DFT results

crystal  symmetry  system  theory  result  lab value
elemental silver  Fm-3m  -  r²SCAN  unit-cell edge length a 4.105 angstrom  a = 4.086 Å (fcc)
MnRhAs  P-62m  copper at the rhodium position (Cu_Rh), x_Cu = 16.7%  LDA  electronic density of states near the Fermi level (within about 0.4 eV) 0.598 states/eV per atom; spin polarization near E_F -44.88 %; net spin magnetization integrated over the cell 17.89 Bohr magnetons; largest local magnetic moment (spin contribution) 3.060 Bohr magnetons  -
Mg2CdZnO4  P3m1  -  HSE06@PBE  calculated largest energy gap near the Fermi level 2.366 eV; calculated energy of the lowest unoccupied state relative to the highest occupied state 2.366 eV  -
rock-salt PbTe  Fm-3m  -  rev-vdW-DF2  calculated band gap E_g 0.68 eV  band gap 0.29 eV (NaCl type, at L)
CdHg3I5Br3  Pmm2  -  LDA  mean atomic volume 35.2 Å³ per atom  -
TiAg3  Pm-3m  (111) surface, 4.7 Å film  GGA-PBEsol  surface energy γ 1.06 J/m²  -
(100)-oriented Ga2Ta3 surface  P4/mbm  10.2-Å-thick slab  GGA-PBEsol  calculated band gap E_g 0.00 eV  -
cadmium telluride  -  slab cut parallel to the (110) plane, ~14 Å thick, outermost Te replaced by S  RPBE  IP 5.24 eV  -
ZrSnSSe3  Cm  atomically thin sheet, 2-layer  LDA  electronic density of states near the Fermi level (within about 0.2 eV) 0.216 states/eV per atom  -
Pt3Au  Pm-3m  -  SevenNet-0 (machine-learned potential)  enthalpy of mixing ΔH_mix with respect to pure Fm-3m platinum and Fm-3m gold 57.87 meV/atom  -
CaMnSi  P4/nmm  (100) surface, 7.9 Å film  RPBE  vacuum work function 2.60 eV  -
MgHgS2  R3m  (11-20) surface, 4.1 Å film  LDA  surface energy γ 0.40 J/m²  -
WMoSi4  C2/m  -  RPBE  electronic density of states near the Fermi level (within about 0.2 eV) 0.084 states/eV per atom  -
B20 RuGe  P213  (001) surface, 9.6 Å film  LDA  average nearest-neighbour interatomic distance 2.435 angstrom; vertical distance between the film's topmost and bottommost nuclei 8.012 angstrom; minimum nearest-neighbour distance 2.417 angstrom  -
WMoTe4  C2/m  atomically thin sheet, 2-layer  HSE06@PBE  calculated band gap E_g 1.35 eV  -
(110)-oriented fcc copper surface  -  7.6-Å-thick slab  revPBE  vacuum work function 3.92 eV  work function 4.48 eV (fcc, single crystal, (110) face, photoemission)